Simulation summary

- LiMgGaO$_{3}$ (#44): GGA-PBEsol volume 8.9 Å^3/atom
- In4Ga2Sb3As3 (P3m1): r²SCAN volume 29.8 Å^3/atom
- YAlO$_{3}$ (#185): vdW-DF2 volume 12.4 Å^3/atom; vs measured: YAlO3 (P63/mmc): volume = 12.34 Å³/atom (diffraction)
- SnGeSi2O8 (Cmm2): PET-OMAD-S (machine-learned potential) volume 9.3 Å^3/atom
- Rb3Au2I (Immm): MS1 volume 48.0 Å^3/atom
- Sr3ZnO4 (Cmmm): rigid-ion Morse (force field) (remark: doubtful: it relaxed to a cell whose proportions differ from the given one's by over 8%) volume 15.2 Å^3/atom
- Pb$_{3}$Sn$_{2}$S$_{2}$Se$_{3}$ (#160), -1.5% biaxial strain in the (11-20) plane: HISS+SOC volume 27.0 Å^3/atom
- In4Al2NSbAs4 (Pm), +1.5% uniaxial strain along [100]: PBE0-1/3 volume 24.8 Å^3/atom
- KAgO$_{2}$ (#15): GGA-PBEsol volume 19.5 Å^3/atom
- NiZnTe (P4/nmm): r²SCAN+rVV10 volume 17.1 Å^3/atom
- famatinite Cu$_{3}$SbS$_{4}$, +1% uniaxial strain along [100]: GGA-PBEsol volume 19.0 Å^3/atom; vs measured: unstrained Cu3SbS4 (I-42m): volume = 19.55 Å³/atom (diffraction)
- hcp Ir, +1.2% biaxial strain in the (11-20) plane: GGA-PBEsol volume 14.4 Å^3/atom; vs measured: unstrained Ir (Fm-3m): volume = 14.15 Å³/atom (diffraction)
- Cs$_{2}$SeF$_{2}$Cl$_{4}$ (#139): WC volume 28.3 Å^3/atom
- Sc$_{8}$In (#139): r²SCAN volume 24.3 Å^3/atom
- CuBi$_{2}$CrO$_{6}$ (#12): PET-OMat-S (machine-learned potential) (remark: doubtful: it relaxed to a cell whose proportions differ from the given one's by over 8%) volume 12.9 Å^3/atom
- Ga2TaAsO8 (Cmmm), -1.2% biaxial strain in the (010) plane: LDA volume 9.9 Å^3/atom
- MgSnP$_{2}$ (#122): GGA-PBEsol volume 24.8 Å^3/atom
- In$_{2}$Ga$_{3}$NAs$_{4}$ (#160), +3% biaxial strain in the (0001) plane: SOGGA volume 22.9 Å^3/atom
- CaCo2SiP (I4mm): HISS volume 13.7 Å^3/atom
- YAuSe$_{2}$ (#166): WC volume 29.6 Å^3/atom
- Sn3GeS8 (P1): PBEsol+D3(BJ) (remark: doubtful: it relaxed to a cell whose proportions differ from the given one's by over 8%) volume 23.6 Å^3/atom
- Ba4ZnCd (Cmmm): PET-MAD-S 1.6 (machine-learned potential) volume 44.9 Å^3/atom
- Ca2LaCu (P4mm): r²SCAN+SOC volume 32.4 Å^3/atom
- Ti$_{2}$AlN (#160): GGA-PBEsol volume 12.9 Å^3/atom
- NaLi$_{2}$VO$_{4}$ (#121): r²SCAN volume 11.3 Å^3/atom
- Zr$_{3}$MoW$_{2}$Si$_{3}$ (#38): HSEsol volume 16.3 Å^3/atom
- ScPdPtSn (#216): r²SCAN volume 17.6 Å^3/atom
- Al$_{6}$SbAs$_{5}$ (#8): BEEF-vdW volume 25.6 Å^3/atom
- Rb$_{2}$LiAsF$_{6}$ (#225): r²SCAN volume 14.6 Å^3/atom
- InGa2BSb3P (Cm): CAM-B3LYP volume 25.2 Å^3/atom
- ordered Sn$_{0.375}$Ge$_{0.625}$ (#115), -1.5% biaxial strain in the (110) plane: r²SCAN volume 26.8 Å^3/atom
- TaP (#109), -1.6% uniaxial strain along [110]: GGA-PBEsol volume 15.3 Å^3/atom